Calculated properties

PBEsol gives Sr2CN2Cl2 in C2/m a cell volume per atom of 20.7 Å³ per atom. Experimentally, it has a volume of 20.98 Å³/atom (diffraction).
BEEF-vdW predicts that CaCd3F8 in Pm-3m has a cell volume per atom of 14.2 Å³ per atom.
PBEsol predicts that MoNbPd₄ in Pmmm has a cell volume per atom of 14.9 Å³ per atom.
r2SCAN+SOC predicts that NaLa2TaO6 in P21/c (-2.4% biaxial strain in the (010) plane) has a cell volume per atom of 13.5 Å³ per atom.
PET-OMAD-S (machine-learned potential) predicts that CdMg₂STe₂ in C222 has a cell volume per atom of 26.4 Å³ per atom.
PBEsol predicts that HfZrSi in P63/mmc has a cell volume per atom of 18.1 Å³ per atom.
Stillinger-Weber (force field) predicts that HgZn₂Se₃ in Imm2 has a cell volume per atom of 24.4 Å³ per atom.
HSE06 gives Ti3Mo2 in R-3m (+1% biaxial strain in the (0001) plane) a cell volume per atom of 16.4 Å³ per atom.
r2SCAN gives ordered In₀.₄Al₀.₆N in R3m a cell volume per atom of 12.4 Å³ per atom.
PBEsol gives VHf₂WC₄ in Pmmm a cell volume per atom of 10.8 Å³ per atom.
GFN1-xTB (tight binding) predicts that B₂PAs in I4̄2d has a cell volume per atom of 12.5 Å³ per atom.
PBEsol predicts that W6Pb2GeP3 in Cmm2 has a cell volume per atom of 16.4 Å³ per atom.
rVV10 predicts that manganese disulphide in R3̄m has a cell volume per atom of 18.7 Å³ per atom. Measurements on MnS2 (Pa-3) find a volume of 18.76 Å³/atom (diffraction).
r2SCAN gives ordered Cd₀.₅Hg₀.₅S in P3m1 (2 + 2 superlattice) a cell volume per atom of 25.7 Å³ per atom.
PET-OMat-S (machine-learned potential) gives TiMnRhSn in F4̄3m a cell volume per atom of 15.0 Å³ per atom.
PBEsol gives delafossite AgAlO2 in R-3m (-2.25% uniaxial strain along [1-100]) a cell volume per atom of 10.8 Å³ per atom. Experiment gives unstrained AgAlO2 (P63/mmc) a volume of 11.09 Å³/atom (diffraction).
r2SCAN gives K2SiP2 in Ibam a cell volume per atom of 27.2 Å³ per atom.
HISS predicts that HfSiCSn in P3m1 has a cell volume per atom of 18.5 Å³ per atom.
PBEsol gives AgCuCdSnSeS₃ in P1 (-3% biaxial strain in the (010) plane) a cell volume per atom of 22.4 Å³ per atom.
r2SCAN predicts that SrZnW2O8 in I-4 has a cell volume per atom of 12.7 Å³ per atom.
r2SCAN predicts that clinosafflorite (cobalt diarsenide) (+1% uniaxial strain along [010]) has a cell volume per atom of 15.4 Å³ per atom. Experiment gives unstrained CoAs2 (P21/c) a volume of 15.42 Å³/atom (diffraction).
r2SCAN gives InGa2Al in R-3m a cell volume per atom of 19.7 Å³ per atom.
r2SCAN+D3(BJ) gives elemental selenium in C2/m (at 3 GPa) a cell volume per atom of 25.1 Å³ per atom. In the lab, Se (P21/c) at ambient pressure shows a volume of 30.28 Å³/atom (diffraction).
rigid-ion Morse (force field) gives two-layer pseudowollastonite (CaSiO3) in C2/c a cell volume per atom of 13.5 Å³ per atom. As measured, it has a volume of 13.27 Å³/atom (diffraction).